DFT results

r²SCAN+D3(BJ) gives monoclinic protactinium oxytribromide (C2/m) (+2.4% shear strain between [100] and [010]) (remark: without LO-TO splitting) a maximum zone-center phonon frequency (no LO-TO splitting) of 579 cm-1. PBEsol gives orthorhombic Ca3 Cd1 O4 (Cmmm) (-0.5% uniaxial strain along [100]) (remark: without LO-TO splitting) a maximum zone-center phonon frequency (no LO-TO splitting) of 469 cm-1. SevenNet-0 (machine-learned potential) predicts that orthorhombic Ir2 Nb1 O8 V1 (Pmmm) (remark: without LO-TO splitting) has a maximum zone-center phonon frequency (no LO-TO splitting) of 695 cm-1. MACE-MPA-0 (machine-learned potential) predicts that hexagonal Cs1 Li1 Te2 (P6₃/mmc) (remark: without LO-TO splitting) has a maximum zone-center phonon frequency (no LO-TO splitting) of 203 cm-1. CHGNet 0.3.0 (machine-learned potential) gives W3MoO12 (Pmmm) (remark: without LO-TO splitting) a maximum zone-center phonon frequency (no LO-TO splitting) of 969 cm-1. SevenNet-0 (machine-learned potential) predicts that MnRuSn4 (I422) (remark: without LO-TO splitting) has a maximum zone-center phonon frequency (no LO-TO splitting) of 169 cm-1. SevenNet-0+D3(BJ) (machine-learned potential) gives epsilon-indium monoselenide (remark: without LO-TO splitting) a maximum zone-center phonon frequency (no LO-TO splitting) of 235 cm-1. When InSe (P-6m2) is measured, the highest zone-centre phonon is 226 cm⁻¹ (Raman scattering). PET-OMat-S (machine-learned potential) gives TaWGe2Si2 (Amm2) (remark: without LO-TO splitting) a maximum zone-center phonon frequency (no LO-TO splitting) of 326 cm-1. PET-OMat-S+D3(BJ) (machine-learned potential) predicts that trigonal Ag1 Au1 I2 (P3m1) (remark: without LO-TO splitting) has a maximum zone-center phonon frequency (no LO-TO splitting) of 130 cm-1. MACE-MPA-0 (machine-learned potential) predicts that tetragonal Fe2 Mn1 (I4/mmm) (remark: without LO-TO splitting) has a maximum zone-center phonon frequency (no LO-TO splitting) of 180 cm-1. PBE gives NiAs-type PtSb (P63/mmc) (remark: without LO-TO splitting) a maximum zone-center phonon frequency (no LO-TO splitting) of 176 cm-1. MACE-MPA-0 (machine-learned potential) predicts that orthorhombic Nb1 Si1 Ta1 (Ima2) (remark: without LO-TO splitting) has a maximum zone-center phonon frequency (no LO-TO splitting) of 355 cm-1. PET-MAD-S 1.6 (machine-learned potential) predicts that cubic Na2 S4 W1 (Fd3̄m) (remark: without LO-TO splitting) has a maximum zone-center phonon frequency (no LO-TO splitting) of 476 cm-1. r²SCAN gives titanium mononitride (remark: without LO-TO splitting) a maximum zone-center phonon frequency (no LO-TO splitting) of 523 cm-1. PBE gives hexagonal Li1 P4 Ru6 (P6̄m2) (remark: without LO-TO splitting) a maximum zone-center phonon frequency (no LO-TO splitting) of 420 cm-1. LDA gives trigonal Cd2 S1 Se1 (P3m1) (remark: without LO-TO splitting) a maximum zone-center phonon frequency (no LO-TO splitting) of 273 cm-1.